DFT results

According to PBE, plattnerite (lead(IV) oxide) (ε_[110] = -0.8%, uniaxial) has a V/N of 14.7 Å3/atom. Experimentally, unstrained PbO2 (P42/mnm) has a volume of 13.88 Å³/atom (diffraction).